## La2NP (R-3m, rhombohedral)
r2SCAN results
remark: doubtful
DOS near EF (about ±0.2 eV): 0.048 states/eV per atom

## CuSnO2, sheet
PBE results
remark: doubtful
DOS near EF (about ±0.2 eV): 0.233 states/eV per atom

## CoPd3 (P4/mmm, tetragonal), at a pressure of 8 GPa
PBEsol results
DOS near EF (about ±0.2 eV): 0.942 states/eV per atom
Fermi-surface average of vF: 3.858 10⁵ m/s
spin polarisation of the electronic states near the Fermi level: -50.88 %
largest single-site spin moment (m_max): 1.982 μB
measured: CoPd3 (alloy, Fm-3m) at ambient pressure: ordered moment 2 μB (for Co, neutron diffuse scattering)

## TiWAl (Fmm2, orthorhombic), ε_[010] = -2.4%, uniaxial
PBEsol results
DOS near EF (about ±0.2 eV): 0.829 states/eV per atom
ΔE vs. the undeformed cell: 7.458 meV atom⁻¹
longitudinal stress in uniaxial tension (+) or compression (−): -6.104 GPa